Computed values

LAK run on B2 TiRu in Pm-3m finished: cell volume per atom = 15 Å3/atom; vs expt.: volume = 14.47 Å³/atom (diffraction)
MACE-MPA-0+D3(BJ) (machine-learned potential) run on Ca2SrCl6 in P-62m finished: cell volume per atom = 24 Å3/atom
GGA-PBEsol run on YTaO4 in P4/nbm, No. 125 finished: cell volume per atom = 12 Å3/atom; vs expt.: YTaO4 (P2/c): volume = 12.21 Å³/atom (diffraction)
BEEF-vdW run on Bi2Te2O7 in C2/m, No. 12 finished: cell volume per atom = 18 Å3/atom
r²SCAN run on FePt2Ni in Cmmm finished: cell volume per atom = 14 Å3/atom
GGA-PBEsol run on In2B3Sb5 in R3m, No. 160 finished: cell volume per atom = 23 Å3/atom
PET-OMAD-S (machine-learned potential) run on BaMgBiBr in R-3m finished: cell volume per atom = 35 Å3/atom
SevenNet-0 (machine-learned potential) run on MgTiIrZn in F-43m finished: cell volume per atom = 16 Å3/atom
PET-OMat-S (machine-learned potential) run on Al2In2NP3 in Cm, No. 8 finished: cell volume per atom = 20 Å3/atom
optB88-vdW run on InGa2AlP4 in P-42m finished: cell volume per atom = 22 Å3/atom
r²SCAN run on BeCdGe2P4 in I-4, No. 82 finished: cell volume per atom = 20 Å3/atom
GGA-PBEsol run on YCoBN in P4/nmm, No. 129 finished: cell volume per atom = 11 Å3/atom